{"compound": "Hf2N2O", "space_group": "P2_1/m", "method": "SevenNet-l3i5 (machine-learned potential)", "volume per atom [A^3/atom]": 12.5}
{"compound": "Ag2TlInS4", "space_group": "I-4", "method": "HSE06", "volume per atom [A^3/atom]": 25.3}
{"compound": "Pd6HfGe4", "space_group": "P-6m2", "method": "r2SCAN", "volume per atom [A^3/atom]": 15.9}
{"compound": "Al5P2AsSb2", "space_group": "Imm2", "method": "r2SCAN", "volume per atom [A^3/atom]": 24.3}
{"compound": "Fe6Ge2P", "space_group": "P-62m", "method": "r2SCAN", "volume per atom [A^3/atom]": 12.0}
{"compound": "Ba2AuCu", "space_group": "Fm-3m", "method": "PET-OMAD-S (machine-learned potential)", "volume per atom [A^3/atom]": 29.3}
{"compound": "In3Al2PN3As", "space_group": "Pm", "method": "PBEsol", "remark": "doubtful: the cells may differ in a second way, such as a distortion that only some of them made, so their differences needn't come from the stated change", "volume per atom [A^3/atom]": 17.9}
{"compound": "Ti4WMn5", "space_group": "P4/mmm", "method": "PBEsol", "volume per atom [A^3/atom]": 12.8}
{"compound": "Y3Sn2Ge2", "space_group": "Cmcm", "method": "PET-MAD-S 1.6 (machine-learned potential)", "volume per atom [A^3/atom]": 24.7}
{"compound": "Al2TeSe4", "space_group": "I4/m", "method": "r2SCAN", "volume per atom [A^3/atom]": 26.9}
{"compound": "Zn4TeSSe2", "space_group": "Pm", "method": "PET-OMat-S (machine-learned potential)", "volume per atom [A^3/atom]": 24.2}
{"compound": "CrMn2Si", "space_group": "Fm-3m", "method": "SevenNet-l3i5 (machine-learned potential)", "volume per atom [A^3/atom]": 11.0}
{"compound": "PdFeOTe", "space_group": "P4/nmm", "method": "PBEsol", "volume per atom [A^3/atom]": 15.5}
{"compound": "Cd4SSe3", "space_group": "Amm2", "method": "MACE-MPA-0 (machine-learned potential)", "volume per atom [A^3/atom]": 29.2}
{"compound": "Ag2Al2TeSe3", "space_group": "Fmm2", "method": "HSE06", "volume per atom [A^3/atom]": 26.1}
{"compound": "Rb2KNb3O9", "space_group": "P3m1", "method": "r2SCAN", "volume per atom [A^3/atom]": 13.5}
{"compound": "Sc6IrO12", "space_group": "R-3", "method": "MACE-MPA-0+D3(BJ) (machine-learned potential)", "volume per atom [A^3/atom]": 11.4}
{"compound": "PtTeCl2", "space_group": "P-1", "method": "r2SCAN+rVV10", "volume per atom [A^3/atom]": 24.5}
{"compound": "ScRuNiZn", "space_group": "F-43m", "method": "r2SCAN", "volume per atom [A^3/atom]": 14.1}
{"compound": "Nb3SBr7", "space_group": "P3m1", "method": "r2SCAN+D3(BJ)", "volume per atom [A^3/atom]": 25.2}
{"compound": "Cu2HgSiS4", "space_group": "Pmn2_1", "method": "r2SCAN", "volume per atom [A^3/atom]": 19.2}
{"compound": "BaRh2Sb", "space_group": "R-3m", "method": "r2SCAN", "volume per atom [A^3/atom]": 24.7}
{"compound": "A15 tungsten", "expt.": "volume 16.42 Å³/atom (diffraction)", "method": "SG4", "volume per atom [A^3/atom]": 16.0}
{"compound": "HgSiS", "space_group": "Pmn2_1", "method": "PET-OMAD-S (machine-learned potential)", "volume per atom [A^3/atom]": 20.2}